First-principles data

orthorhombic MgGeN2 in Pna21, +3% biaxial strain in the (100) plane, other dimensions held by HSE06@PBE => calculated band gap 3.81 eV [experiment: MgGeN2 (Pna21): band gap = 4.28 eV (film, optical transmittance)]
SnGe in P-3m1, #164 by LDA => density of states within about 0.2 eV of the Fermi level 0.053 states/eV per atom